According to DFT (LDA), Ni₃Ag₂CuSn₂ (Pmm2) (biaxially strained by +3% in the (001) plane) has an average volume per atom of 14.3 Å³/atom. At the DFT-PBEsol level, ordered Nb₀.₅Ta₀.₅Si (Pmm2) (uniaxial strain ∥ [001]: -1%) shows an average volume per atom of 15.6 Å³/atom. At the DFT-PBEsol level, MoGeSi (I4mm) (uniaxial strain ∥ [001]: +1.5%) shows an average volume per atom of 14.2 Å³/atom. According to DFT-PBE, Hf2Ir3Pt3B2 (P4mm) has an average volume per atom of 15.0 Å³/atom. At the PET-MAD-S 1.6+D3(BJ) (machine-learned potential) level, TaVO₅ (I4mm) (P = 6 GPa) shows an average volume per atom of 16.2 Å³/atom. When TaVO5 (Pnma) at ambient pressure is measured, the volume is 16.19 Å³/atom (diffraction). According to GFN1-xTB (tight binding), WMoS₂Se₂ (P-3m1) (uniaxial strain ∥ [1-100]: -1%) (remark: doubtful: it relaxed to a cell whose proportions differ from the given one's by over 8%) has an average volume per atom of 18.2 Å³/atom. According to PET-MAD-S 1.6 (machine-learned potential), ordered CdSe₀.₄Te₀.₆ (R-3m) has an average volume per atom of 26.0 Å³/atom. At the PBE+D3(BJ) level, BiSbSeTe₂ (R3m) shows an average volume per atom of 30.7 Å³/atom.